Simulation summary

Hf₃BSe₃ [P2₁/m] by DFT-r2SCAN -> calculated band gap 0.00 eV
SiAs4Se8 [P1], start: r²SCAN by GW (G0W0 from r2SCAN) -> calculated band gap 1.50 eV
alpha-ZnP2 [P43212], start: r²SCAN by GW (G0W0 from r2SCAN) -> calculated band gap 2.26 eV; vs lab value: band gap 2.21 eV (optical spectra)
Ra₃In₂(PO₄)₄ [P2₁/c] by DFT-HSE06 -> calculated band gap 5.65 eV